First-principles data

GGA-PBEsol run on ZrN (P63/mmc), (10-10) surface, 5.5 Å film finished: density of states within about 0.2 eV of the Fermi energy = 0.434 states/eV per atom
GGA-PBEsol run on B1 HfN, (001) face, slab thickness = 11.3 Å finished: surface energy per unit area = 1.68 J/m²
r²SCAN run on TiO2-II, (100) face, slab thickness = 4.5 Å finished: E_vac − E_CBM = 4.68 eV [lab value: TiO2 (phase not stated): electron affinity 4.2 eV (approximate, solar cell photoanode)]
HSE06@PBE run on α-GaN, (10-10) face, slab thickness = 8.3 Å finished: ionization energy = 6.53 eV [lab value: GaN (P63mc): ionisation energy 7.5 eV (p-type; sum of electron affinity and band gap)]
MACE-MPA-0 (machine-learned potential) run on SrPt5 (P6/mmm) finished: volume per atom = 19.2 A^3/atom [lab value: volume 18.35 Å³/atom (diffraction)]
r²SCAN+rVV10 run on V2MoO8 (Cm), 2D sheet, N = 2 layers finished: cleaving energy = 0.54 J/m²
GGA-PBEsol run on TiPdSi2 (P21/m), (100) surface, 9.7 Å film finished: density of states within about 0.2 eV of the Fermi energy = 0.503 states/eV per atom
optB88-vdW run on Cd4ZnTe5 (R3m), (11-20) face, slab thickness = 9.1 Å finished: calculated band gap = 1.55 eV [lab value: bulk Cd4ZnTe5 (alloy, F-43m): band gap 1.57 eV (300 K, optical transmission cut-on)]
GGA-PBEsol run on Bi2Sb2STe5 (P1), neutral Te monovacancy (site 5 of 5), 30-atom host supercell, chemical potentials taken from the elemental phases (remark: doubtful) finished: formation energy = 1.19 eV
PET-MAD-S 1.6+D3(BJ) (machine-learned potential) run on Cd2ZnTe3 (C2) finished: formation energy = -0.55 eV atom⁻¹
HSE run on W2S3Se (Pmn21), 2D sheet, N = 3 layers (remark: doubtful) finished: E_vac − E_CBM = 4.53 eV
LDA run on TiNbO4 (P-421m) finished: formation energy = -3.18 eV atom⁻¹
GGA-PBEsol run on Ga2Al2N3As (Cm), (010) face, slab thickness = 5.1 Å finished: ionization energy = 5.27 eV
LDA run on ZrNi4As2 (P42/mnm), (001) face, slab thickness = 3.7 Å finished: work function Φ = 4.72 eV
r²SCAN run on GeSiO4 (P21/c), (010) surface, 6.6 Å film finished: surface energy per unit area = 1.23 J/m²
r²SCAN run on WMo3Te8 (Pmm2) finished: calculated band gap = 0.86 eV